DFT results

With optPBE-vdW, we obtain for Nb substituting for Ti in B2 TiRu (Pm-3m) (1 in 16) a D(E) averaged from about 0.4 eV below to about 0.4 eV above E_F of 0.394 states/eV per atom.

With MS-B86bl, we obtain for Hf4P5 (I4/m, #87) a D(E) averaged from about 0.4 eV below to about 0.4 eV above E_F of 0.273 states/eV per atom.

Calculations on a (11-20) slab of C40 Si2V (P6222, #180) (t_film = 5.3 Å) with HSE06 yield a calculated band gap of 0.00 eV. Measurements on bulk Si2V (P6222) find a band gap of 0 eV (a metal, no gap).

Calculations on a neutral O vacancy in MgLa2VO6 (R-3) (30-atom cell) with r²SCAN yield a mean outward relaxation of the nearest neighbours around the defect of 0.096 Å and a greatest distance moved by any host atom of 0.592 Å.

With PBEsol, we obtain for K3ZnH5 (I4/mcm) a lattice parameter a of 7.395 Å, a unit cell dimension c of 11.04 Å, a density of 2.066 g/cc, a mean NN distance of 2.124 Å and a Zn–neighbour distance averaged over the 4 closest atoms of 1.645 Å. In experiments on it, a = 7.582, c = 11.167 Å (diffraction).

With r²SCAN, we obtain for Bi substituting for Se (4-fold site) in Cr4TiSe8 (P-3m1) (1 in 16) a substitution energy E_sub of 1.83 eV.

With r2SCAN+D3(BJ), we obtain for a sheet of AlGaSSe (P-3m1, #164) (2-layer) an E_vac − E_VBM of 6.43 eV.

Calculations on the Ge_Al defect (next to 6 C) in Al2CO (R-3m, #166) (site fraction 1/16) with PET-OMAD-S (machine-learned potential) yield a substitution energy E_sub of 2.60 eV.

With HSE06, we obtain for RbTlLaInO4 (P2/m) a mixing energy relative to Rb2LaInO4 and Tl2LaInO4 in the P2/m structure of 1.361 meV per atom.

Calculations on the B_As[0] defect in AsB3NP (Cm, #8) (calculated in a cell of 24 atoms) with r²SCAN yield a mean outward relaxation of the nearest neighbours around the defect of -0.214 Å and a greatest distance moved by any host atom of 0.223 Å.

With r2SCAN+rVV10, we obtain for S2SeTe2Zn5 (I-4m2, #119) a ΔE_f of -0.74 eV per atom.

With PET-OMat-S (machine-learned potential), we obtain for the Ge_In defect (next to 3 As and 1 P) in Al4As3In2P3 (P3m1, #156) (site fraction 1/8) a substitution energy E_sub of 0.46 eV.

With HSE06, we obtain for the Ti_Sc defect (10-fold site) in FeSc3Si3 (C2/m, #12) (site fraction 1/18) a substitution energy E_sub of 0.36 eV.

Calculations on PtZn3 (I4/mmm) with r2SCAN+SOC yield a calculated band gap of 0.00 eV.

With PBEsol, we obtain for Pu2Ir3Rh3B4 (P6/mmm) a D(E) averaged from about 0.4 eV below to about 0.4 eV above E_F of 1.061 states/eV per atom, a spin polarization P close to the Fermi level of 74.47 % and a maximum local spin moment of 4.827 μB.

With r²SCAN, we obtain for a neutral Zn vacancy in LaAuZnAs2 (P3m1) (45-atom cell) a mean outward relaxation of the nearest neighbours around the defect of 0.069 Å and a greatest distance moved by any host atom of 0.120 Å.

Calculations on the V_Cu[0] defect in Cu3Ta4 (P6/mmm, #191) (in the copper-rich limit, using a cell of 28 atoms) with r²SCAN yield a ΔE_f of 2.28 eV.

With SevenNet-0 (machine-learned potential), we obtain for a (100) slab of Ge2ScY2 (P4/mbm, #127) (t_film = 10.9 Å) a γ_surf of 1.16 J/m².

With HSE06, we obtain for the Ge_Pb defect in LiPbRhZr (F-43m, #216) (site fraction 1/8) a calculated largest eigenvalue gap in the neighborhood of the Fermi level of 1.609 eV and a calculated energy separation between the highest filled and lowest empty states of 1.609 eV.

Calculations on a (010) slab of AuScY2 (Imm2, #44) (t_film = 5.1 Å) with PBEsol yield a γ_surf of 1.07 J/m².

Calculations on CoTi5 (P63/mmc, #194) with MEAM (force field) (remark: doubtful: it relaxed to a cell whose proportions differ from the given one's by over 8%) yield a lowest optical phonon frequency at Γ (imaginary shown as negative) of 77.85 1/cm.

Calculations on AlNi2Pt6 (C2/m, #12) with HSE06 yield a magnetization M of 0.38 μ_B/atom.

With BEEF-vdW, we obtain for the C_N defect (next to 4 Hf and 2 Zr) in Hf2N5NbZr2 (I4mm, #107) (site fraction 1/25) a D(E) averaged from about 0.4 eV below to about 0.4 eV above E_F of 0.316 states/eV per atom.

Calculations on a (010) slab of AgFeY3 (P21/m, #11) (t_film = 5.7 Å) with vdW-DF2 (remark: doubtful: it includes the strain energy of another functional's geometry) yield a γ_surf of 0.99 J/m².

With optB88-vdW, we obtain for the v_W[0] defect (next to 3 Hf, 12 V and 1 W) in HfV8W3 (P3m1, #156) (36-atom simulation cell, with respect to the elemental phases) (remark: doubtful: it includes the strain energy of another functional's geometry) a ΔE_f of 5.33 eV.

With PBEsol, we obtain for Cd2Zn6SeS5Te2 (Cm) a calculated band gap of 0.43 eV.

Calculations on ordered Cs0.25K0.75Au (Im-3m, #229) with r²SCAN yield a density of 6.548 g/cc, a mean NN distance of 3.496 Å, a lattice parameter a of 8.075 Å, a Cs–neighbour distance averaged over the 8 closest atoms of 3.496 Å and a K–neighbour distance averaged over the 8 closest atoms of 3.496 Å.

With PBEsol+DMFT, we obtain for RuTe2Zr6 (P-62m, #189) a max. long-lived d moment (PM state) of 0.071 μB, a maximum short-time (τ = 0) d-shell moment of 1.517 μB and a quasiparticle mass enhancement of 1.012.

With r²SCAN, we obtain for BeCd3Te4 (I-42m, #121) a V/N of 31.6 Å³ per atom.

With HISS, we obtain for a (110) slab of Cl6Cs2Ru (Fm-3m, #225) (t_film = 3.6 Å) a conduction band minimum below the vacuum level of 4.70 eV.

With r2SCAN+rVV10, we obtain for WHfTe3S (Cm) a ΔE_f of -0.54 eV per atom.

Calculations on the (010) surface of La6P5S (C2/m) (6.3 Å film) with HSE06 yield a workfunction of 3.21 eV.